Simulation summary

BaOsN3 in Pmc2_1
functional: PBEsol
calculated VBM–CBM gap: 0.00 eV

Ba2TiSnS6 in P4mm
functional: r²SCAN+rVV10
remark: doubtful: it includes the strain energy of another functional's geometry
E_form: -1.59 eV atom⁻¹

Pt3Cu4 in R3m, +1% biaxial strain in the (0001) plane
functional: r²SCAN
cell volume per atom: 13.5 Å^3/atom

La4NiPdN4 in Cmmm, +3.6% biaxial strain in the (001) plane
functional: PBEsol
cell volume per atom: 17.8 Å^3/atom

Ba3Mg6Pt3Ag2Au in Fmm2, -1.5% biaxial strain in the (010) plane
functional: HSE12s
calculated VBM–CBM gap: 0.00 eV

Co5Cu2 in C2/m
functional: N12
remark: doubtful: it includes the strain energy of another functional's geometry
E_form: 0.12 eV atom⁻¹

PAt3 in R-3, on the lattice of AsAt3
functional: r²SCAN+D3(BJ)
Voigt–Reuss–Hill shear modulus: 7.49 GPa
E_VRH: 17.54 GPa
elastic constant C11: 21.11 GPa
elastic constant C12: 3.93 GPa
elastic constant C13: 4.13 GPa

Ta2Nb9 in C2/m, +4.5% uniaxial strain along [001]
functional: r²SCAN
cell length a: 13.81 Å
b-axis lattice constant: 4.497 Å
cell length c: 7.502 Å
crystallographic density Dx: 9.992 g/cm^3
mean nearest-neighbor separation: 2.786 Å
minimum first-shell distance around Nb: 2.782 Å

Ti6Al2O in P-3m1
functional: vdW-DF-cx
remark: doubtful: the cell is unstable against strain in DFT
elastic constant C11: 161.8 GPa
elastic constant C12: 177.4 GPa
elastic constant C13: 71.37 GPa
elastic constant C33: 276.7 GPa
elastic constant C44: 53.96 GPa

ZrAgSi2 in P4/nmm
functional: PBEsol
E_form: -0.46 eV atom⁻¹

Sr3Ta2HfO9 in P-3m1
functional: r²SCAN
bulk modulus: 191 GPa

Mg3La3Pt2Pd in P-62m
functional: PET-OMat-S (machine-learned potential)
elastic constant C44: 29.58 GPa
Poisson's ratio (Hill): 0.348
polycrystalline longitudinal sound velocity: 3.511 km/s
vt (polycrystal): 1.693 km/s
Debye characteristic temperature from elastic data: 196.7 K

MgV2ZrO6 in R3, spins ferromagnetic
functional: WC
magnetic moment: 0.40 μB/atom

TaRh2 in Immm
functional: PBEsol+DMFT
maximum dynamically screened moment of a d shell in the paramagnetic state: 0.079 μ_B
highest instantaneous on-site magnetic moment of the d electrons: 1.251 μ_B
quasiparticle mass enhancement: 1.125

MgIn2SiN4 in I-42m, +2.4% biaxial strain in the (001) plane, other dimensions held
functional: r²SCAN
hole conductivity effective mass (directional harmonic mean): 0.931 mₑ
total energy per atom referenced to zero strain: 14.88 meV atom⁻¹
average in-plane stress (tensile positive): 7.604 GPa

C3H6CrN2O6 in P2_1/m, -2.25% biaxial strain in the (001) plane, other dimensions held
functional: HSE06
remark: doubtful
hole conductivity effective mass (directional harmonic mean): 4.162 mₑ

Nb8Ni3Pt in C2/m
functional: HISS+SOC
cell volume per atom: 15.6 Å^3/atom

Pb2SnMgTe4 in R-3m
functional: HSE06
calculated minimum direct energy gap: 0.941 eV

TiAgGa in P6_3/mmc
functional: r²SCAN
density of electronic states g(E) within roughly 0.2 eV on either side of the Fermi level: 0.850 states/eV per atom
Voigt–Reuss–Hill shear modulus: 55.88 GPa
E_VRH: 145.6 GPa
elastic constant C11: 226.1 GPa
elastic constant C12: 98.98 GPa
elastic constant C13: 75.17 GPa

Ti2InAl in P4/mmm
functional: MACE-MPA-0 (machine-learned potential)
remark: without LO-TO splitting
highest Γ-point phonon frequency: 292 cm⁻¹

NbFePd4 in Cmmm
functional: MACE-MPA-0 (machine-learned potential)
E_form: -0.25 eV atom⁻¹

Au6ZnGa in Fmmm
functional: PBEsol
cell volume per atom: 16.4 Å^3/atom

EuPt in P6_3/mmc
functional: PBEsol
softest optical mode frequency at q = 0 (negative if unstable): 86.37 cm⁻¹

Ta4Ru2NiAl9 in P4mm, -3% biaxial strain in the (001) plane
functional: LDA
density of electronic states g(E) within roughly 0.4 eV on either side of the Fermi level: 0.634 states/eV per atom

TaMoRuCo5 in Pmm2
functional: r²SCAN-L
remark: doubtful: it includes the strain energy of another functional's geometry
E_form: -0.06 eV atom⁻¹

Ti2NbN3 in Immm, -1% biaxial strain in the (010) plane
functional: PBEsol
density of electronic states g(E) within roughly 0.2 eV on either side of the Fermi level: 0.415 states/eV per atom
total energy per atom referenced to zero strain: 4.988 meV atom⁻¹
average in-plane stress (tensile positive): -8.166 GPa

Sc6SeTe8 in P3m1, +1% biaxial strain in the (0001) plane
functional: r²SCAN+rVV10
total energy per atom referenced to zero strain: 1.576 meV atom⁻¹
average in-plane stress (tensile positive): 0.905 GPa

B2Cl3I3 in P-6, at 1.5 GPa
functional: HSE06+D3
relative volume change: -20.63 %

CrPt3 in I4/mmm, spins parallel
functional: LDA
magnetic moment: 0.44 μB/atom
experimental value: CrPt3 (Pm-3m): net moment = 0.63 μB/atom (from the magnetisation, on an annealed alloy)

beta-mercuric sulfide in F-43m
functional: HSE06
calculated minimum direct energy gap: 0.376 eV
experimental value: HgS (F-43m): optical gap = 0.54 eV (film, absorption edge from transmission and reflection)

Nb2Sn3SSe9 in P3m1
functional: rev-vdW-DF2
cell volume per atom: 24.0 Å^3/atom

1T'-molybdenum ditelluride, at 0.5 GPa
functional: r²SCAN+D3(BJ)
cell length a: 6.321 Å
b-axis lattice constant: 3.494 Å
cell length c: 13.77 Å
crystallographic density Dx: 7.684 g/cm^3
mean nearest-neighbor separation: 2.730 Å
minimum first-shell distance around Te: 2.695 Å
experimental value: MoTe2 (1T' monoclinic, P21/m): a = 6.328, b = 3.477 Å (300 K, monoclinic setting, neutron powder diffraction, on the paper's own axes); MoTe2 (β, monoclinic, P21/m) at ambient pressure: density = 7.67 g/cm³